formula & symmetry & system & experiment & method & remark & mean atomic volume [Å3/atom] \\
\hline
LaZn$_{2}$HgSi & I4mm & - & - & DFT-HSE06 & - & 20.5 \\
Sc$_{3}$Ni$_{2}$Zn & P4/mmm & - & - & HISS & - & 16.6 \\
titanium orthosilicate & I$\bar{4}$ & - & - & rSCAN & - & 20.5 \\
Cs$_{2}$SrMg$_{2}$S$_{4}$ & C2/m & - & - & MACE-MPA-0+D3(BJ) (machine-learned potential) & - & 29.2 \\
BaMg$_{3}$Te$_{4}$ & Pm$\bar{3}$m & - & - & PET-OMAD-S (machine-learned potential) & - & 31.0 \\
Cr$_{3}$WCu$_{4}$Al$_{4}$ & I4mm & - & - & DFT-PBEsol & - & 12.7 \\
HfNbZn6 & P4/mmm & - & - & DFT-HSE06 & - & 15.8 \\
LiNbO3-type zinc metagermanate & - & - & - & rigid-ion Morse (force field) & - & 9.4 \\
InBiTa2O8 & P-1 & +0.8% biaxial strain in the (001) plane & - & DFT-PBEsol & - & 12.8 \\
SrPdAs & P63/mmc & - & - & PET-OMat-S (machine-learned potential) & - & 24.3 \\
ordered K$_{2}$S$_{0.5}$Te$_{0.5}$ & R$\bar{3}$m & - & - & DFT-r2SCAN & - & 39.6 \\
A15 Nb$_{3}$Sb & - & pressure: 2 GPa & Nb3Sb (Pm-3n) at ambient pressure: volume = 18.24 Å³/atom (diffraction) & DFT-PBEsol & - & 17.7 \\
Heusler MnRu$_{2}$Sb & - & - & - & DFT (LDA) & - & 14.3 \\
SiAs & R-3m & - & - & DFT (LDA) & - & 21.6 \\
BaSrLaRuO$_{6}$ & R3 & -1.5% [11$\bar{2}$0] uniaxial strain & - & MACE-MPA-0 (machine-learned potential) & not the ground state & 15.6 \\
Al2InGa & P4/mmm & - & - & DFT-r2SCAN & - & 18.9 \\
TiSiC$_{2}$ & P$\bar{4}$m2 & - & - & DFT-r2SCAN & - & 11.8 \\
Mg2Y & I4/mmm & - & Mg2Y (P63/mmc): volume = 25.47 Å³/atom (diffraction) & DFT-PBEsol & - & 25.3 \\
ZnIr$_{2}$Sn$_{2}$ & P$\bar{3}$m1 & - & - & r2SCAN+D3(BJ)-ATM & - & 17.9 \\
δ-AuSn & P6$_{3}$/mmc & +2.4% isotropic strain within the (0001) plane & unstrained AuSn (P63/mmc): volume = 22.35 Å³/atom (diffraction) & WC & - & 23.4 \\
AgAlSTe & Cc & - & - & BEEF-vdW & - & 26.7 \\
cubic cadmium selenide & F$\bar{4}$3m & -1.5% isotropic strain within the (111) plane & unstrained CdSe (P63mc): volume = 28.05 Å³/atom (diffraction) & bond-order (force field) & - & 27.1 \\
Ag$_{2}$Au$_{2}$Br$_{3}$Cl$_{5}$ & P1 & - & - & HSE06+D3(BJ) & - & 25.2 \\
alpha-SnS & Pnma & -2.25% uniaxial strain along [010] & unstrained SnS (Pnma): volume = 24.54 Å³/atom (diffraction) & DFT-HSE06 & - & 25.4 \\
CoNi3In4 & Im-3m & - & - & MACE-MPA-0 (machine-learned potential) & - & 15.5 \\
AgCu$_{2}$VSe$_{4}$ & P$\bar{4}$2m & - & - & DFT-r2SCAN & - & 24.0 \\
ZrTi$_{7}$C$_{2}$N$_{2}$ & Imm2 & - & - & OFR2 & - & 13.1 \\
MgSe2 & Pnnm & - & - & DFT-PBEsol & - & 22.8 \\
nickel monoboride & P6$_{3}$/mmc & - & NiB (Cmcm): volume = 8.02 Å³/atom (diffraction) & DFT-PBEsol & - & 8.3 \\
InZr2Ti & P4/mmm & - & - & DFT-PBEsol & - & 20.6 \\
tungsten(VI) oxide & Pnma & - & WO3 (P21/c): volume = 13.22 Å³/atom (diffraction) & DFT-PBEsol & - & 13.4 \\
Cd2Hg2SSe3 & P3m1 & - & - & DFT-HSE06 & - & 28.4 \\